Computed values

## HfVB2 (Pmn2_1)
PET-OMAD-S (machine-learned potential) results
frequency of the lowest Γ-point optical mode (negative values denote imaginary frequencies): 149.3 cm^-1

## PdAuSb8 (C222)
PET-OMAD-S (machine-learned potential) results
frequency of the lowest Γ-point optical mode (negative values denote imaginary frequencies): -27.05 cm^-1

## GaAlSe3 (R-3)
MACE-MPA-0 (machine-learned potential) results
frequency of the lowest Γ-point optical mode (negative values denote imaginary frequencies): 39.95 cm^-1

## ordered W0.5Mo0.5S2 (P-6m2), +2% uniaxial strain along [11-20]
PBE+D3(BJ) results
frequency of the lowest Γ-point optical mode (negative values denote imaginary frequencies): 32.18 cm^-1

## ordered CoGe0.25Si0.75 (R3), at 3 GPa
GFN1-xTB (tight binding) results
frequency of the lowest Γ-point optical mode (negative values denote imaginary frequencies): 147.3 cm^-1

## CeO2 (I41/amd)
r2SCAN results
frequency of the lowest Γ-point optical mode (negative values denote imaginary frequencies): 110.9 cm^-1
average electronic part of the relative permittivity: 5.162
observed: CeO2 (Fm-3m): electronic permittivity 5.31 (single crystal, transmissivity and reflectivity)

## ordered LiCl0.75Br0.25 (C2/m)
MACE-MPA-0 (machine-learned potential) results
frequency of the lowest Γ-point optical mode (negative values denote imaginary frequencies): 83.34 cm^-1

## ordered Cd0.25Zn0.75O (Cm)
MACE-MPA-0 (machine-learned potential) results
frequency of the lowest Γ-point optical mode (negative values denote imaginary frequencies): 46.06 cm^-1

## ordered Al0.2Ga0.8As (I-4)
GFN1-xTB (tight binding) results
frequency of the lowest Γ-point optical mode (negative values denote imaginary frequencies): 72.96 cm^-1

## MoCu (P4/mmm)
r2SCAN results
frequency of the lowest Γ-point optical mode (negative values denote imaginary frequencies): 163.5 cm^-1

## rutile tin(IV) oxide (P4_2/mnm), +3% uniaxial strain along [001], other dimensions held
rigid-ion Morse (force field) results
frequency of the lowest Γ-point optical mode (negative values denote imaginary frequencies): 166.4 cm^-1

## Mg3NCl3 (Pm-3m)
PET-OMat-S (machine-learned potential) results
frequency of the lowest Γ-point optical mode (negative values denote imaginary frequencies): -162.6 cm^-1